crystal; space group; system; method; remark; result; observed
strontium calcium hafnium oxide SrCaHf2O6; P4/mmm; -; PBE; -; "lattice parameter a 4.132 Å; lattice parameter c 8.262 Å; ρ_calc 6.837 g/cc; average nearest-neighbor distance ⟨dNN⟩ 2.231 Å"; -
potassium lead oxide K4PbO4; P-1; -; PET-OMAD-S (machine-learned potential); -; average volume per atom 21 Å^3/atom; volume = 20.79 Å³/atom (diffraction)
Hg3S2Se; P3m1; -; PET-MAD-S 1.6+D3(BJ) (machine-learned potential); -; "elastic stiffness coefficient c44 10.01 GPa; Poisson's ratio νH in the Hill approximation 0.395; isotropic aggregate VP 3.009 km/s; polycrystalline shear wave velocity 1.253 km/s; Debye temperature from elastic constants 141.0 K"; -
Sc3C2I; P-3m1; -; TASK; -; hole effective mass (harmonic mean over directions) 0.438 m_e; -
dyscrasite (Ag3Sb); Pmm2; -; optB88-vdW; -; average volume per atom 21 Å^3/atom; volume = 18.93 Å³/atom (diffraction)
zirconium tin nitride Zr5SnN6; C2/m; -; PET-OMat-S (machine-learned potential); -; enthalpy of formation -1.3 eV/atom; -
NiCu4; R-3m; -; PBEsol; -; average volume per atom 11 Å^3/atom; -
neodymium manganese silicide NdMn2Si2; I4/mmm; +2% strain along [001], no Poisson relaxation; PET-OMat-S (machine-learned potential); -; "energy difference ΔE with respect to the unstrained lattice 3.651 meV per atom; applied uniaxial stress (σ > 0 for tension) 3.396 GPa"; -
trigonal Te; P3121; -; PET-OMat-S (machine-learned potential); doubtful: it relaxed to a cell whose proportions differ from the given one's by over 8%; "elastic stiffness coefficient c44 22.70 GPa; Poisson's ratio νH in the Hill approximation 0.294; isotropic aggregate VP 2.564 km/s; polycrystalline shear wave velocity 1.384 km/s; Debye temperature from elastic constants 140.4 K"; C44 = 32.7 GPa (single crystal), Poisson's ratio = 0.33 (hexagonal), longitudinal speed of sound = 2610 m/s (hexagonal, 293 K), transverse speed of sound = 1.41 km/s (polycrystal, 98% dense, ultrasonic pulse-echo), Debye temperature = 153 K (low temperature limit)
calcium hafnium oxide CaHfO3; Pm-3m; lattice fixed to that of SrHfO3; AM05; without LO-TO splitting; highest phonon wavenumber at q = 0 (without LO–TO splitting) 598 cm^-1; -
SnSi7Ge8; Cm; -1.2% (100) biaxial strain; MACE-MPA-0 (machine-learned potential); -; average volume per atom 22 Å^3/atom; -
Sn2CSi; P3m1; at 4.5 GPa; PBE; -; "electronic DOS in a window of about ±0.2 eV centered on the Fermi energy 0.174 states/eV per atom; mean carrier speed at the Fermi energy 3.790 10⁵ m/s"; -